Calculated properties

We ran HISS on a sheet of CaOBr and found that its calculated widest gap near the Fermi level is 5.661 eV and its calculated gap between filled and empty levels is 5.661 eV.
We ran DFT-HSE06 on Ag substituting for Pt in Hf2PtNiSi2 (space group R3m) (1 in 4) and found that its calculated widest gap near the Fermi level is 0.843 eV and its calculated gap between filled and empty levels is 0.000 eV.
We ran DFT-HSE06 on a Nb-for-Ta substitution in 1:2 ordered perovskite barium calcium tantalate (1 of 6 replaced) and found that its calculated widest gap near the Fermi level is 4.757 eV and its calculated gap between filled and empty levels is 4.757 eV.
We ran DFT (LDA) on a Te-for-S substitution in chalcopyrite copper gallium sulfide (space group I-42d) (1 of 16 replaced) and found that its calculated widest gap near the Fermi level is 0.582 eV and its calculated gap between filled and empty levels is 0.582 eV. As measured, CuGaS2 (I-42d) has a band gap of 2.53 eV (with an exciton binding energy of 29 meV added, extrapolated to 0 K, by photoluminescence, on a single crystal).
When a neutral Se antisite on the Te site (site 2 of 2) in Ge7S3Se2Te2 (space group Cm) (42 atoms per supercell) is calculated with revM06 (remark: doubtful), the calculated widest gap near the Fermi level is 1.923 eV and the calculated gap between filled and empty levels is 1.923 eV.
We ran PBE0 on BaCaCdSb2 (space group Cmc2_1) and found that its calculated widest gap near the Fermi level is 1.420 eV and its calculated gap between filled and empty levels is 1.420 eV.
We ran DD-r²SCANH on a neutral Zn self-interstitial in Mg2Zn3S3Te2 (space group R3m) (30 atoms per supercell) and found that its calculated widest gap near the Fermi level is 1.694 eV and its calculated gap between filled and empty levels is 1.694 eV.
When Al4P3As (space group P-4m2) is calculated with DFT-PBEsol, the calculated widest gap near the Fermi level is 1.264 eV and the calculated gap between filled and empty levels is 1.264 eV.
When a Ga-for-Sn substitution in SnGe3O8 (space group P2/m) (1 of 4 replaced) is calculated with DFT-HSE06 (remark: doubtful: a missing or small moment may come from starting with too little spin, or none), the calculated widest gap near the Fermi level is 3.323 eV.
When a Cl-for-S substitution (site 2 of 3) in Si2S3Se (space group Cm) (1 of 24 replaced) is calculated with PBE0, the calculated widest gap near the Fermi level is 2.622 eV, the calculated gap between filled and empty levels is 1.671 eV, the net spin moment of the cell is 1 μB and the largest spin moment on one atom is 0.148 μB.
When a neutral Sb vacancy in Ca2MgSbBi (space group Cmc2_1) (30 atoms per supercell) is calculated with optB86b-vdW, the calculated widest gap near the Fermi level is 0.712 eV and the calculated gap between filled and empty levels is 0.000 eV.
When Sr2CuCrO3S (space group P4/nmm) is calculated with HSEsol, the calculated widest gap near the Fermi level is 2.462 eV, the calculated gap between filled and empty levels is 2.462 eV and the largest spin moment on one atom is 2.481 μB.